First-principles data

- antiperovskite Sc3InN, -3.6% uniaxial strain along [110]: hybrid DFT (HSE06) computed band gap 0.00 eV
- antiperovskite Li3TeH: r²SCAN+rVV10 volume 14.6 Å³ per atom
- Ta2Cu (space group P2_1/m): DFT (LDA) volume 15.0 Å³ per atom
- C49 ZrSi2, at 12 GPa: hybrid DFT (HSE06) computed band gap 0.00 eV; vs expt.: ZrSi2 (Cmcm) at ambient pressure: band gap 0 eV (metallic, no gap)
- Cu2SnS3 (space group Cc), at 9 GPa: DFT (r2SCAN) volume 18.1 Å³ per atom; vs expt.: Cu2SnS3 (Cc) at ambient pressure: volume 20.06 Å³/atom (293 K, diffraction)
- RbSrH2F (space group P4/mmm): r²SCAN+D3(BJ) volume 21.2 Å³ per atom
- BaNiF6 (space group R-3m), +2% uniaxial strain along [1-100]: hybrid DFT (HSE06) computed smallest direct gap 3.882 eV
- monoclinic Ag2CO3: hybrid DFT (HSE06) lowest optical phonon at the zone centre (negative if imaginary) 18.56 cm⁻¹
- Ni3PdIn8 (space group Pm-3m): WC (remark: doubtful) density of states within about 0.4 eV of the Fermi level 0.402 states/eV per atom
- NaCuHgSnSe4 (space group I-4), +2.4% biaxial strain in the (110) plane, other dimensions held: DFT (r2SCAN) lowest optical phonon at the zone centre (negative if imaginary) 33.17 cm⁻¹
- InAlN2 (space group I-42d), -0.5% uniaxial strain along [001]: DFT (r2SCAN) mean transverse strain 0.181 %
- Ga4As2BiP (space group I-4), +1.6% biaxial strain in the (110) plane: PET-OMat-S (machine-learned potential) lowest optical phonon at the zone centre (negative if imaginary) 60.96 cm⁻¹